First-principles data

GGA-PBEsol gives Pt2PbSn intermetallic (space group Fdd2, orthorhombic) a Debye temperature (elastic) of 202.9 K.
HSE06 hybrid DFT gives ZrB (zirconium boride) (space group Pnma, orthorhombic) (in the unit cell of TiB) a Debye temperature (elastic) of 772.9 K.
r2SCAN meta-GGA gives Bi4As3Se (space group Pm, monoclinic) a Debye temperature (elastic) of 135.7 K.
GFN1-xTB (tight binding) predicts that ScB3N4 (space group Cm, monoclinic) has a Debye temperature (elastic) of 648.0 K.
SG4 gives MgTiO3 perovskite (space group Pnma, orthorhombic) a Debye temperature (elastic) of 808.2 K. As measured, MgTiO3 (R-3) has a Debye temperature of 687 K (from elastic constants, from the density and sound velocities measured by Liebermann).
GGA-PBEsol gives ScHfZr2N4 (space group P2/m) a Debye temperature (elastic) of 662.4 K.
r2SCAN meta-GGA predicts that BaYSe2Cl (space group P4/mmm) has a Debye temperature (elastic) of 250.3 K.
GGA-PBEsol gives TiNi5 intermetallic (space group Cmmm, orthorhombic) a Debye temperature (elastic) of 496.7 K.
GGA-PBEsol predicts that Ti2CoNiGe2 (titanium cobalt nickel germanide) (space group Pmc2_1, orthorhombic) has a Debye temperature (elastic) of 481.8 K.
GGA-PBEsol predicts that TaCrPt6 intermetallic (space group P-6m2, hexagonal) has a Debye temperature (elastic) of 302.3 K.
r2SCAN meta-GGA gives MgHgGe2As4 (space group I-4) a Debye temperature (elastic) of 265.1 K.
r2SCAN meta-GGA gives BaFeTeO6 (space group P312, trigonal) a Debye temperature (elastic) of 401.2 K.